Computed values

Compound  Symmetry  Theory  Remark  Result  measured
rhombohedral MnCrO3 (manganese chromium oxide)  No. 146  r²SCAN+U  -  formation energy -2.15 eV/atom  -
Ir2Se2BrCl  Pmm2  r²SCAN+rVV10  -  net magnetization 0.00 μB/atom  -
monoclinic Bi2Cl3I3  No. 5  DFT (LDA)  -  formation energy -0.77 eV/atom  -
Li2WSe4  I-42m  DFT-r2SCAN  -  average volume per atom 28.3 Å3/atom  -
AgLaOS  P4/nmm  DFT-HSE06  -  calculated minimum direct energy gap 2.36 eV; D_calc 6.50 g/cm³  density 6.3 g/cm³ (directly measured, not from X-ray cell, measured density)
rhombohedral AuCrO2 (gold chromium oxide)  No. 166  DFT-r2SCAN  -  D_calc 9.71 g/cm³; energy above the lowest-energy combination of other phases 49 meV per atom; cohesive energy per atom 4.74 eV/atom  -
cubic MnFeIn4O8 (manganese iron indium oxide)  No. 216  r²SCAN+U  the magnetic order is undecided  maximum local magnetic moment 4.14 Bohr magnetons; saturation magnetisation μ_0M_s 0.06 T; E(lowest non-FM order) − E(FM) -8 meV per magnetic atom  -
K9V2P4F5  Cm  DFT-r2SCAN  -  average volume per atom 25.7 Å3/atom  -
LiBC  P63/mmc  AFQMC on cohesion (with the RPA's size correction)  -  atomisation energy per atom calculated with AFQMC 5.49 eV/atom; correlation fraction of the cohesive energy (E_coh^corr/E_coh) 27 %  -
rhombohedral Gd-Zn compound Gd2Zn17  No. 166  DFT-r2SCAN  -  maximum local magnetic moment 7.14 Bohr magnetons; saturation magnetisation μ_0M_s 0.00 T; absolute value of the spin polarization at E_F 0.0 %; E(lowest non-FM order) − E(FM) -15 meV per magnetic atom  -
perovskite CrO3Tl  -  DFT-r2SCAN  -  maximum local magnetic moment 2.37 Bohr magnetons; saturation magnetisation μ_0M_s 0.00 T; E(lowest non-FM order) − E(FM) -30 meV per magnetic atom  ordered moment 2.46 μB (for Cr, at 1.5 K, by neutron diffraction, on a polycrystal)
cubic MgSc2S4 (magnesium scandium sulfide)  No. 227  DFT-r2SCAN  -  formation energy -2.06 eV/atom  -
orthorhombic AsFeNiO5  No. 74  r²SCAN+U  -  maximum local magnetic moment 4.00 Bohr magnetons; saturation magnetisation μ_0M_s 0.37 T; E(lowest non-FM order) − E(FM) -44 meV per magnetic atom  -
trigonal BNbO6Te  No. 143  DFT-HSE06  -  net magnetization 0.00 μB/atom  -
tetragonal Cl4Cs2I2Pd  No. 139  r²SCAN+rVV10  -  D_calc 4.43 g/cm³; energy above the lowest-energy combination of other phases -26 meV per atom; cohesive energy per atom 2.94 eV/atom  -
tetragonal Li5TaO5 (lithium tantalum oxide)  No. 82  DD-r²SCANH with spin-orbit coupling  -  E_g^dir − E_g (DD-r2SCANH) 0.17 eV  -